Computed values

r2SCAN meta-GGA gives LiRuRhSb in P4/nmm a B_0 of 173 GPa. r2SCAN meta-GGA predicts that CdSi2As2 in I41/amd has an average volume per atom of 23.3 Å³ per atom. r2SCAN+U predicts that the potassium chromium fluoride KCr2F6 in F222, orthorhombic has a net spin moment of 0.00 Bohr magnetons per atom. HSE06 hybrid DFT gives CoF4 in I41md a ΔH_f of -1.62 eV per atom. HSE06 hybrid DFT gives Cs2TlBiCl6 in Fm-3m a theoretical band-gap energy of 2.68 eV. r2SCAN meta-GGA predicts that the strontium copper arsenide SrCu2As2 in I4/mmm, tetragonal has a crystallographic density D_x of 6.40 g/cm^3, an energy above the lowest-energy combination of other phases of 10 meV atom⁻¹, an atomization energy per atom of 3.66 eV per atom and a total DOS at the Fermi energy of 0.33 per eV per atom. r2SCAN meta-GGA gives the calcium cobalt ruthenium oxide Ca2CoRuO6 in P21/c, monoclinic a site magnetic moment (max.) of 1.49 μ_B, a magnetisation μ_0M of 0.33 T and an energy gain of the FM state over the most stable alternative spin configuration of 27 meV per magnetic atom. r2SCAN meta-GGA gives PdHfS2 in Pnma a net spin moment of 0.00 Bohr magnetons per atom. r2SCAN meta-GGA predicts that HgTa2O6 in Fm-3m has a crystallographic density D_x of 8.95 g/cm^3, an atomization energy per atom of 6.08 eV per atom and a total DOS at the Fermi energy of 0.153 per eV per atom. r2SCAN+rVV10 predicts that the cesium silver fluoride Cs3Ag3F13 in P-1, triclinic has a ΔH_f of -1.85 eV per atom. r2SCAN+U predicts that CaCeMoO6 in P-1 has a crystallographic density D_x of 5.30 g/cm^3 and an energy above the lowest-energy combination of other phases of 96 meV atom⁻¹. DFT (PBE) predicts that LiAlSi2O6 in C2/c has a B_0 of 130 GPa. In the lab, it shows a bulk modulus of 144 GPa (spodumene HT-C2/c). r2SCAN meta-GGA predicts that the cesium chromium bismuth arsenide Cs3Cr3Bi7As2 in Cm, monoclinic has a site magnetic moment (max.) of 3.28 μ_B, a magnetisation μ_0M of 0.06 T, a magnitude of the spin polarisation of the Fermi-level density of states of 3 % and an energy gain of the FM state over the most stable alternative spin configuration of -235 meV per magnetic atom. r2SCAN+rVV10 predicts that MnCu3Ge2 in P4mm has a site magnetic moment (max.) of 3.60 μ_B, a magnetisation μ_0M of 0.50 T, a magnitude of the spin polarisation of the Fermi-level density of states of 12 % and an energy gain of the FM state over the most stable alternative spin configuration of 15 meV per magnetic atom. r2SCAN meta-GGA gives the hafnium manganese iridium hydride Hf2MnIrH2 in P21/m, monoclinic (spin-paired calculation) a crystallographic density D_x of 13.77 g/cm^3, an atomization energy per atom of 5.05 eV per atom and a total DOS at the Fermi energy of 0.471 per eV per atom. r2SCAN meta-GGA gives intermetallic Ta2VRh in Fm-3m, cubic an average volume per atom of 15.6 Å³ per atom. r2SCAN meta-GGA predicts that the hafnium cobalt silicide Hf2Co9Si8 in P6/mmm, hexagonal has a crystallographic density D_x of 8.17 g/cm^3, an energy above the lowest-energy combination of other phases of 68 meV atom⁻¹, an atomization energy per atom of 5.38 eV per atom and a total DOS at the Fermi energy of 0.38 per eV per atom. HSE06 hybrid DFT gives Ag2 Ba1 Ge1 Se4 in I222, orthorhombic a theoretical direct gap E_g^dir of 0.92 eV. Experiment gives it a band gap of 1.57 eV (298 K, diffuse reflectance). DFT (PBE) predicts that the cerium technetium silicide CeTcSi2 in P21/m, monoclinic has an average volume per atom of 18.7 Å³ per atom. r2SCAN meta-GGA gives the silver magnesium oxide Ag2MgO4 in I41/a, tetragonal a ΔH_f of -0.85 eV per atom. r2SCAN meta-GGA gives the nickel phosphide NiP2 in P-1, triclinic a ΔH_f of -0.32 eV per atom. Experimentally, NiP2 (C2/c) has a formation enthalpy of -129.3 kJ/mol (298 K, relative to white phosphorus). r2SCAN+rVV10 gives MgMn2Sb2 in P42/nmc a net spin moment of 0.00 Bohr magnetons per atom. HSE06 hybrid DFT predicts that ordered PbTe0.5Se0.5 in R-3m, rhombohedral has a theoretical direct gap E_g^dir of 0.94 eV. In the lab, PbTe0.5Se0.5 (alloy, Fm-3m) shows a band gap of 0.3 eV (300 K, optical gap). optB86b-vdW predicts that 3R-NbS2 in R3m, rhombohedral has an average volume per atom of 19.3 Å³ per atom. r2SCAN meta-GGA predicts that Co4PtP in P3m1 has a ΔH_f of -0.06 eV per atom. r2SCAN meta-GGA predicts that the niobium molybdenum beryllium carbide NbMoBe4C4 in P63/mmc, hexagonal has a B_0 of 264 GPa. r2SCAN meta-GGA gives BiSn2Se2I3 in P3m1 a high-frequency dielectric constant ε_∞ (r2SCAN) of 10.44. r2SCAN meta-GGA predicts that matlockite-type PbBrF has a net spin moment of 0.00 Bohr magnetons per atom. r2SCAN meta-GGA predicts that the samarium platinum antimonide Sm3Pt7Sb4 in C2/m, monoclinic has a ΔH_f of -0.97 eV per atom. r2SCAN+rVV10 predicts that the scandium chromium vanadium oxide ScCr2VO6 in R3, rhombohedral has a theoretical band-gap energy of 0.90 eV. r2SCAN meta-GGA gives the strontium titanium oxide Sr2TiO4 in P21/m, monoclinic a ΔH_f of -3.28 eV per atom. Measurements on Sr2TiO4 (I4/mmm) find a formation enthalpy of -2287.4 kJ/mol (298 K). r2SCAN+U, with Eu²⁺ and U = 5 eV predicts that Br1 Eu2 H3 in P-3m1, trigonal has a position of the lowest unoccupied 4f level (r2SCAN+U) of 8.4 eV and a r2SCAN+U energy of the highest occupied 4f state of -2.0 eV.